Simulation summary

- niningerite (MgS), (111) in-plane biaxial strain of +1.5%: DFT (PBEsol) lattice parameter a 5.216 angstrom, ρ 2.639 g/cc, average nearest-neighbor distance 2.608 angstrom, smallest first-neighbour distance of magnesium 2.608 angstrom, largest Mg–ligand distance in the first coordination shell 2.608 angstrom, (111) out-of-plane strain -0.843 %; vs expt.: unstrained MgS (Fm-3m): a = 5.2 Å (298 K, X-ray powder diffraction), density 2.68 g/cm³ (pycnometry)
- tetragonal Na2SrSiS4 in I-42m: DFT (r2SCAN) lattice parameter a 7.078 angstrom, c-axis length 7.465 angstrom, ρ 2.575 g/cc, average nearest-neighbor distance 2.391 angstrom; vs expt.: Na2SrSiS4 (trigonal, R3c): density 2.638 g/cm³ (calculated from lattice parameters)
- hexagonal Fe6GaSn in P-6m2, AFM, alternating (0001) planes: DFT (PBEsol) lattice parameter a 5.126 angstrom, c-axis length 4.271 angstrom, ρ 8.942 g/cc, average nearest-neighbor distance 2.478 angstrom
- Hg2TeO3 in Pma2: r2SCAN+D3(BJ) lattice parameter a 11.28 angstrom, b-axis length 5.875 angstrom, ρ 8.122 g/cc, average nearest-neighbor distance 1.988 angstrom; vs expt.: a = 10.576, b = 5.958, c = 3.749 Å (diffraction, on the paper's own axes), density 8.108 g/cm³ (magnolite, calculated from X-ray cell)
- monoclinic Cs2Mn2ZnO4 in C2/c: PBE+U lattice parameter a 16.14 angstrom, b-axis length 7.085 angstrom, c-axis length 5.892 angstrom, cell angle beta (conventional cell) 100.4 degrees
- Lu3ScCo2 in Fd-3m: DFT (PBE) lattice parameter a 12.42 angstrom
- monoclinic Ga2In2AsSb3 in Pm, (100) in-plane biaxial strain of -2%: DFT (r2SCAN) lattice parameter a 7.694 angstrom, b-axis length 4.321 angstrom, c-axis length 7.494 angstrom, ρ 5.698 g/cc, average nearest-neighbor distance 2.585 angstrom, smallest first-neighbour distance of indium 2.632 angstrom
- orthorhombic Ba3Ti2SnO9 in Cmmm, (001) in-plane biaxial strain of -3%: DFT (PBE) lattice parameter a 5.588 angstrom, b-axis length 16.76 angstrom, c-axis length 4.184 angstrom, ρ 6.529 g/cc, average nearest-neighbor distance 2.137 angstrom, smallest first-neighbour distance of titanium 1.930 angstrom